DFT results

Q: What does PBE+D3(BJ) give for Au1 Ba2 S4 Sb1 (Pmmm, no. 47)?
A: The theoretical band gap is 0.00 eV.

Task: estimate the GW (G0W0@PBE) result for thallium indium disulfide-II.
Answer: theoretical band gap 1.00 eV
In experiments on TlInS2 (layered, C2/c), the band gap is 2.28 eV (fundamental absorption edge).

Task: estimate the DFT-PBEsol result for Ag1 Al1 Cu1 Pt1 (Pmmm, no. 47) (+1% axial strain along [010] at fixed cross-section).
Answer: theoretical band gap 0.00 eV

Q: What does DFT-PBE give for Al1 As4 B1 Ga2 (Pm, no. 6) (+0.75% axial strain in the [100] direction)?
A: The theoretical band gap is 0.48 eV.

Q: What does AM05 give for In1 Ni2 Sb1 (P21, no. 4)?
A: The theoretical band gap is 0.00 eV.

Task: estimate the hybrid DFT (HSE06) result for C2 O6 Ti1 (C222, no. 21).
Answer: theoretical band gap 4.38 eV

Q: What does HSE06@PBE give for Na3AsS4 (sodium thioarsenate) (P-421c, no. 114) (under biaxial strain of +1.2% in the (100) plane)?
A: The theoretical band gap is 2.56 eV.

Task: estimate the GLLB-SC result for Cu1 P2 Sb1 Se6 (P-31c, no. 163) (under biaxial strain of -0.8% in the (11-20) plane).
Answer: theoretical band gap 1.47 eV

Q: What does hybrid DFT (HSE06) give for O1 Se1 W1 (P-6m2, no. 187) (-3% axial strain in the [0001] direction) (remark: doubtful: the step to a band edge, which was taken from another method's bands, may not hold here)?
A: The theoretical band gap is 0.00 eV.

Q: What does DFT-PBE give for Cu2 N1 Ni2 (P4/mmm, no. 123) (-0.8% axial strain in the [110] direction)?
A: The theoretical band gap is 0.00 eV.

Task: estimate the DFT-PBE result for Hg1 Se1 Te2 Zn2 (P3m1, no. 156) (at a pressure of 4 GPa).
Answer: theoretical band gap 0.00 eV

Q: What does DFT-PBE give for CuAu-ordered Ga0.5Al0.5N?
A: The theoretical band gap is 2.66 eV.